First-principles data

In experiments on unstrained GaSe (P63/mmc), the band gap is 2.0 eV. When β-GaSe (#194) (-0.5% uniaxial strain along [0001]) is calculated with HSE06+D3, the calculated VBM–CBM gap is 1.91 eV.

We ran TM on V2FePt5 (#65) (remark: doubtful) and found that its calculated VBM–CBM gap is 0.00 eV.

We ran r²SCAN on CoRhAl (#216) and found that its calculated VBM–CBM gap is 0.00 eV.

We ran MS-PBEl on Al2GaP2As (#107) (+1% biaxial strain in the (110) plane) and found that its calculated VBM–CBM gap is 0.00 eV.

We ran GGA-PBEsol on Cd3SnSe4 (#121) and found that its calculated VBM–CBM gap is 0.85 eV.

We ran N12-SX on Ga6Se5S (#156) and found that its calculated VBM–CBM gap is 1.97 eV.

When C20H17ClN2O4 (#1) (at 2 GPa) is calculated with optB88-vdW, the calculated VBM–CBM gap is 3.15 eV.

We ran HISS on Lu9ZnGa2 (#65) (on the lattice of Y9ZnGa2) and found that its calculated VBM–CBM gap is 0.00 eV.

When CoPd4Zn (#123) (at 3 GPa) is calculated with HSE, the calculated VBM–CBM gap is 0.00 eV.

We ran mBEEF on a two-dimensional crystal of MoTe2 (+3.2% biaxial strain in its plane) and found that its calculated VBM–CBM gap is 0.00 eV.

We ran r²SCAN on Hg4AgCuAl2 (#166) (on the lattice of Au4AgCuAl2) and found that its calculated VBM–CBM gap is 0.00 eV.

We ran GGA-PBEsol on CdSb2SeSCl2 (Cm) and found that its calculated VBM–CBM gap is 0.00 eV.

When ScPtAu2 (P4/mmm) is calculated with r2SCAN-L, the calculated VBM–CBM gap is 0.00 eV.

When Ag3InAl2Se6 (I-4) is calculated with HSE, the calculated VBM–CBM gap is 1.79 eV.

We ran GGA-PBEsol on LuNi4Ga2Al (#166) (-1% biaxial strain in the (10-10) plane) and found that its calculated VBM–CBM gap is 0.00 eV.

We ran MN12-SX on Bi2O2Te (I4/mmm) (+1% uniaxial strain along [110]) and found that its calculated VBM–CBM gap is 0.50 eV.

When Th4N2Bi2SO (C222) is calculated with M06-HF, the calculated VBM–CBM gap is 5.05 eV.

We ran HSE on NaBrF2 (R-3m) (at 10 GPa) and found that its calculated VBM–CBM gap is 2.52 eV.

When ZnHg4Se2Te3 (#119) (+1% biaxial strain in the (001) plane) is calculated with r²SCAN, the calculated VBM–CBM gap is 0.00 eV.

We ran HSE on LaRu12 (I4/mmm) (on the lattice of LaFe12) and found that its calculated VBM–CBM gap is 0.00 eV.

When unstrained Cu2GeSe3 (Imm2) is measured, the band gap is 0.78 eV. We ran BEEF-vdW on orthorhombic Cu2GeSe3 (+2.25% uniaxial strain along [010]) and found that its calculated VBM–CBM gap is 0.00 eV.

We ran HSE on Ir4Mg3Si (I4/mmm) and found that its calculated VBM–CBM gap is 0.00 eV.

When Co4ZnSi3 (R3) (-2.4% biaxial strain in the (0001) plane, other dimensions held) is calculated with PBEsol+DMFT, the calculated VBM–CBM gap is 0.00 eV.

We ran r2SCAN+D3(BJ) on C12H4Br4O2 (#14) (at 6 GPa) and found that its calculated VBM–CBM gap is 0.78 eV.